Lu$_{2}$Bi$_{2}$O$_{5}$Br$_{2}$ (P$\bar{4}$m2) by r2SCANh → energy of formation -2.29 eV/atom
Li$_{4}$BO$_{2}$I$_{3}$ (C2) by DFT-PBE → energy of formation -1.66 eV/atom
LiMnTcBr6 (P312) by r2SCAN+U+rVV10 → energy of formation -1.02 eV/atom
Ac$_{3}$HfAs$_{5}$ (P6$_{3}$/mcm) by DFT-r2SCAN → energy of formation -1.43 eV/atom
Cr2Mo2N5 (I4/mmm) by DFT-r2SCAN → energy of formation -0.58 eV/atom
Lu$_{2}$NiIr$_{3}$ (R$\bar{3}$m) by DFT-PBE → energy of formation -0.75 eV/atom
Au$_{2}$InBSe$_{4}$ (C2/c) by r2SCAN+rVV10 → energy of formation -0.24 eV/atom
I (C2/m), NM calculation by r2SCAN+D3 → energy of formation 0.00 eV/atom
Li$_{2}$CrVO$_{4}$ (P4$_{1}$22) by DFT-r2SCAN → energy of formation -2.48 eV/atom
La$_{2}$O$_{2}$Br (R$\bar{3}$m) by r2SCAN+rVV10 → energy of formation -3.13 eV/atom
HgMnF6 (R-3) by r2SCAN+rVV10 → energy of formation -2.32 eV/atom
Gd$_{3}$CuAl$_{5}$ (P$\bar{6}$2m) by DFT-r2SCAN → energy of formation -0.48 eV/atom
La$_{3}$Sn$_{2}$Si (Pnma) by DFT-r2SCAN → energy of formation -0.85 eV/atom
GeI$_{2}$ (R$\bar{3}$m) by r2SCAN+D4 → energy of formation -0.30 eV/atom; vs measured: GeI2 (P-3m1): formation enthalpy = -88.002 kJ/mol, or -0.30403 eV/atom (298 K)
cubic Ag2O (Pn-3m) by DFT-PBE → energy of formation -0.09 eV/atom; vs measured: formation enthalpy = -31 kJ/mol (298 K, Kubaschewski thermochemical tables)
Ba$_{3}$FeS$_{5}$ (P$\bar{6}$) by r2SCAN+rVV10 → energy of formation -1.75 eV/atom